Simulation summary

DFT (LDA) gives the (0001) facet of Pt₇Pd₂ [P-31m, #162] (20.3 Å film) (remark: doubtful: it includes the strain energy of another functional's geometry) a surface formation energy of 1.97 J m⁻².

In experiments on undoped Sr3V2O8 (R-3m), the band gap is 3.75 eV (powder, UV-vis diffuse reflectance). DFT-HSE06 gives a copper substitutional on vanadium in palmierite-type strontium orthovanadate (1 in 4) (remark: doubtful: the moment doesn't fit the electron count, so bands are partly filled on this k-mesh) a computed widest gap in the density of states around E_F of 2.748 eV, a computed gap between the highest occupied and lowest unoccupied levels of 0.000 eV, a total magnetization of the cell of 1.5 Bohr magnetons and a maximum spin magnetic moment on a single atom of 0.697 Bohr magnetons.

SG4 gives a neutral boron vacancy defect in HfZr₂B₆ [P-31m, #162] (27-atom cell) a D(E) averaged from about 0.4 eV below to about 0.4 eV above E_F of 0.199 states/eV per atom.

DFT-HSE06 gives the (010) facet of Sr₂AlGeP [P2₁/m, #11] (8.5 Å film) a surface formation energy of 0.66 J m⁻².

DFT-r2SCAN predicts that Zr2VCo3 [R-3m] has a D(E) averaged from about 0.4 eV below to about 0.4 eV above E_F of 0.917 states/eV per atom.

DFT-HSE06 gives the (10-10) facet of ruthenium monoboride [P6₃/mmc, #194] (12.3 Å film) an E_vac − E_F of 5.13 eV.

SevenNet-0 (machine-learned potential) gives the (110) facet of cadmium fluoride [P4₂/mnm, #136] (10.8 Å film) a surface formation energy of 0.38 J m⁻².

HSE06+D3(BJ) gives TiMo₃Se₇Te [P1, #1] a D(E) averaged from about 0.4 eV below to about 0.4 eV above E_F of 0.191 states/eV per atom.

DFT-r2SCAN predicts that a neutral selenium vacancy defect (next to 1 Cd and 3 Zn) in CdZn₃Se₄ [Pmm2, #25] (32-atom cell, from the pure elements) has an E_f of 3.41 eV.

optB88-vdW gives the (11-20) facet of Al₄NP₃ [R3m, #160] (3.7 Å film) a computed min. direct gap of 2.432 eV.

DFT-PBEsol gives Hf₃Zr₂CN₄ [I4/mmm, #139] an a of 3.213 Å, a cell length c of 22.74 Å, a density of 11.12 g/cm^3, an average nearest-neighbor distance of 2.256 Å and a minimum interatomic distance of 2.242 Å.

DFT-HSE06 gives Rb₂MnSe₂ [Ibam, #72] (remark: not the ground state) a computed widest gap in the density of states around E_F of 2.541 eV, a computed gap between the highest occupied and lowest unoccupied levels of 2.541 eV and a maximum spin magnetic moment on a single atom of 4.526 Bohr magnetons.